First-principles data

Within HSE06, In1 Li1 Si1 Te4 (I-4) is found to have a calculated minimum direct band gap of 2.59 eV.
ordered In0.5Al0.5Te (I4/mcm) was studied in HSEsol, where its calculated minimum direct band gap equals 0.13 eV, its calculated SOC-corrected band gap equals 0.06 eV, its ρ_calc equals 5.62 g/cc and its formation energy with respect to competing phases equals -8 meV/atom.
Experiment gives HgWO4 (C2/c) a density of 9.212 g/cm³ (monoclinic). HgWO4 (C2/c) was studied in HSE06, where its calculated minimum direct band gap equals 4.20 eV, its ρ_calc equals 8.86 g/cc and its formation energy with respect to competing phases equals 9 meV/atom.
Li2CuSb (F-43m) was studied in HSE06, where its calculated minimum direct band gap equals 1.85 eV.
Within HSE06, Ba1 F6 Se1 (R-3m) is found to have a calculated minimum direct band gap of 5.55 eV.
Cs2 F5 Hg1 Rb1 (Cmmm) was studied in HSE06, where its calculated minimum direct band gap equals 3.66 eV.
Cd1 Cs1 Sb1 Se3 (Ama2) was studied in HSE06, where its calculated minimum direct band gap equals 2.83 eV.
Within HSE06+D3, I8 Nb4 O5 (C2) is found to have a calculated minimum direct band gap of 1.49 eV, a calculated SOC-corrected band gap of 1.39 eV, a ρ_calc of 5.54 g/cc and a formation energy with respect to competing phases of 16 meV/atom.
In2ZrF6 (P-3m1) was studied in HSE06, where its calculated minimum direct band gap equals 2.76 eV.
Within HSE06, Al1 B1 Be1 O4 (I2_12_12_1) is found to have a calculated minimum direct band gap of 7.91 eV.
In experiments on YOF (R-3m), the band gap is 7.2 eV (powder). In experiments on YOF (phase not stated), the density is 5.18 g/cm³. YOF (yttrium oxide fluoride) (Pca2_1) was studied in HSE06, where its calculated minimum direct band gap equals 6.86 eV and its ρ_calc equals 4.98 g/cc.
F5 Ir1 K1 (C2/c) was studied in r2SCAN, where its calculated minimum direct band gap equals 0.89 eV.